Computed values

- Ba3In2O6 (space group I4/mmm, no. 139), -2.4% [001] uniaxial strain: DFT (PBEsol) lattice constant a 4.209 Å, lattice constant c 21.01 Å, density 6.583 g/cm³, mean distance to the nearest neighbour 2.228 Å, shortest distance from In to its first shell of neighbours 2.055 Å, longest distance from In to its first shell of neighbours 2.136 Å; vs experiment: unstrained Ba3In2O6 (I4/mmm): a = 4.187, c = 21.704 Å (diffraction)
- BaO6SrZr2 (space group R3m, no. 160): DFT (PBE) calculated smallest direct gap 3.273 eV
- AlN2Sc (space group P3m1, no. 156): DFT (r2SCAN) calculated band gap 3.56 eV
- nickelous oxide, nanosheet, biaxially strained in plane by -0.75%: HSE03 (remark: doubtful: the cells may be in different spin or electronic states, so their differences needn't come from the stated change) largest spin moment on one atom 0.016 μB
- BST 50/50 (space group R3m, no. 160): DFT (PBEsol) mean electron effective mass 0.76 m_e
- palladium (space group Fm-3m, no. 225): DFT-LDA density of states within about 0.2 eV of the Fermi level 2.082 states/eV per atom, mean Fermi velocity 3.066 10⁵ m/s, shear modulus (Hill average) 60.97 GPa, Young's modulus (Hill average) 168.1 GPa, elastic constant C11 274.9 GPa, elastic constant C12 207.7 GPa; vs experiment: shear modulus 46.15 GPa (cubic, 298 K), Young's modulus 113 GPa (polycrystal, 291 K, cast, static or longitudinal vibrations), C11 227 GPa (cubic, single crystal, 298 K, adiabatic), C12 176 GPa (cubic, single crystal, 298 K, adiabatic)
- SrTi2Si2 (space group P4mm): PET-OMat-S (machine-learned potential) lowest optical phonon at the zone centre (negative if imaginary) 80.50 cm⁻¹
- Ge9Si5 (space group R3m), +1.6% biaxial strain in the (0001) plane: MACE-MPA-0 (machine-learned potential) volume 22.7 Å³/atom
- elemental antimony (space group R-3m, no. 166), initial space group P21/m: DFT-LDA (remark: doubtful: it includes the strain energy of another functional's geometry) energy relative to the Pm-3m structure 9.68 meV/atom
- SrAg2ZrS4 (space group Cmm2): DFT (PBE) (remark: without LO-TO splitting) highest zone-center phonon frequency 341 cm-1
- B2 MoTa: DFT (PBEsol) density 14.12 g/cm³, mean distance to the nearest neighbour 2.766 Å, lattice constant a 3.194 Å, mean distance from the Ta site to its 8 nearest neighbours 2.766 Å
- Al2LaO12Y5 (space group Cm, no. 8): HSE06@PBE calculated band gap 6.09 eV
- AlMg2Pd (space group F-43m, no. 216): revPBE formation energy -0.39 eV/atom
- fcc iridium (space group Fm-3m, no. 225), (111)-plane biaxial strain: +1.5%, cell clamped out of plane: SevenNet-0 (machine-learned potential) energy relative to the unstrained cell 13.42 meV/atom, mean in-plane stress, positive in tension 9.520 GPa
- GeLi2O6W (space group P4/m, no. 83): WC mean electron effective mass 0.38 m_e
- C15 HfZn2 (space group Fd-3m, no. 227): WC density of states within about 0.2 eV of the Fermi level 1.122 states/eV per atom
- KLaSiS4 (space group P21/m), -0.5% uniaxial strain along [100]: DFT (r2SCAN) (remark: doubtful) hole mass (harmonic mean over directions) 0.717 m_e
- RbSrLaWO6 (space group F-43m): DFT (PBE) mean electron effective mass 0.70 m_e
- L10 titanium monoaluminide: vdW-DF-cx calculated band gap 0.00 eV; vs experiment: TiAl (phase not stated): band gap 0 eV (metallic, no gap)
- Al3O6Sc (space group R3, no. 146), +2.4% [0001] uniaxial strain: MACE-MPA-0 (machine-learned potential) (remark: without LO-TO splitting) highest zone-center phonon frequency 689 cm-1
- Mg2O3Zn (space group P-6m2, no. 187), -1.2% [1-100] uniaxial strain: DFT (PBEsol) calculated smallest direct gap 2.433 eV
- Ni2PPt6Tm2 (space group Amm2, no. 38): DFT (PBE) lattice constant a 4.251 Å, lattice constant b 15.97 Å, lattice constant c 5.422 Å
- cubic antiperovskite Ca3NP: PBE+D3 (remark: without LO-TO splitting) highest zone-center phonon frequency 385 cm-1
- CdMnS2 (space group C2/m, no. 12), under biaxial strain of +1% in the (001) plane: PET-OMat-S (machine-learned potential) energy relative to the unstrained cell 1.544 meV/atom, mean in-plane stress, positive in tension 1.290 GPa
- titanium(IV) oxide-B, +3.6% strain along [001], no Poisson relaxation: DFT (PBE) energy relative to the unstrained cell 10.56 meV/atom, uniaxial stress, positive in tension 7.366 GPa
- ZnGeN2 (space group R3m), -0.8% biaxial strain in the (0001) plane: DFT (PBE) (remark: without LO-TO splitting) highest zone-center phonon frequency 728 cm-1; vs experiment: unstrained ZnGeN2 (Pna21): highest zone-centre phonon 785.9 cm⁻¹ (single crystal, polarized micro-Raman)
- C4CrNbTa4 (space group C2/m, no. 12): PET-OMat-S (machine-learned potential) (remark: without LO-TO splitting) highest zone-center phonon frequency 705 cm-1
- ZrSi3C2Ge2 (space group P3m1), at 15 GPa: DFT (PBEsol) volume 13.4 Å³/atom
- GaSn (space group P63/mmc, no. 194): WC lowest optical phonon at the zone centre (negative if imaginary) 87.08 cm⁻¹
- Na6O8SiW (space group P2, no. 3), under biaxial strain of +0.5% in the (100) plane: r2SCAN0 calculated smallest direct gap 5.572 eV
- fluorite-type silicon(IV) oxide: rigid-ion Morse (force field) energy relative to the P3121 structure 1207 meV/atom
- MnFe2 (space group P-3m1), -1.5% biaxial strain in the (0001) plane: DFT (r2SCAN) lowest optical phonon at the zone centre (negative if imaginary) 157.6 cm⁻¹